DFT results

crystal, space group, theory, remark, result, experimental value
TlLuMgS3, P21/m, r²SCAN+rVV10, -, bulk modulus 58 GPa, -
KAuS, Cmcm, derived from G₀W₀@HSE06, -, G0W0 correction to the HSE06 band gap 0.87 eV, -
dichlorodifluoromethane, Fdd2, diffusion Monte Carlo on cohesion (with LDA's fixed nodes), -, atomisation energy per atom calculated with diffusion QMC 3.46 eV per atom, -
K2NiAs2, Cmcm, PBE0, -, calculated band gap Eg 2.14 eV, -
manganese diselenide, Pnnm, DFT-r2SCAN, -, average volume per atom 22.3 A^3/atom, MnSe2 (Pa-3): volume = 22.02 Å³/atom (diffraction)
Cs2H17, Pmm2, DFT-HSE06, -, calculated Eg (direct) 3.47 eV, -
Cs3NiF5, P4/mmm, r²SCAN+U, -, average volume per atom 20.4 A^3/atom, -
Li2FeF4, P-1, DFT-r2SCAN, -, E_f -2.79 eV per atom, -
Heusler Co2VGa, -, DFT-r2SCAN, -, highest magnetic moment on any atom 1.12 μ_B; μ_0M_s 0.50 T; abs((N_↑ − N_↓)/(N_↑ + N_↓)) at EF 100 %; E(lowest non-FM order) − E(FM) 102 meV per magnetic atom, "saturation moment per atom = 0.4825 μB (L2_1 cubic full Heusler, 0 K, vibrating sample magnetometry)"
BiSnSbO6, P312, DFT-r2SCAN, -, calculated density 7.34 g/cc; cohesive energy 4.40 eV per atom, -
CuI, C2/m, HISS, -, calculated electronic band gap at the HISS level 0.77 eV; offset of the lowest direct gap above the band gap calculated with HISS 0.00 eV, CuI (F-43m): band gap = 3.1 eV (approximate value)
tetragonal potassium manganese fluoride, I4/mcm, r²SCAN+rVV10, -, magnetization M 0.00 μ_B/atom, -
Mn2ScNbO6, R3, DFT-r2SCAN, -, highest magnetic moment on any atom 4.09 μ_B; μ_0M_s 0.00 T; E(lowest non-FM order) − E(FM) -47.1 meV per magnetic atom, -
Pr2Mn2O7, Fd-3m, r²SCAN+U, 4f levels left out, calculated Eg (direct) 1.32 eV, -
Mn2C, Pnnm, DFT-r2SCAN, -, magnetization M 1.77 μ_B/atom, -
calcium selenogallate, I-4, r²SCAN+D3, -, calculated density 4.55 g/cc; decomposition energy (negative if stable) 53 meV per atom, "CaGa2Se4 (BaIn2Se4 type, Fddd): density = 4.68 g/cm³ (directly measured density)"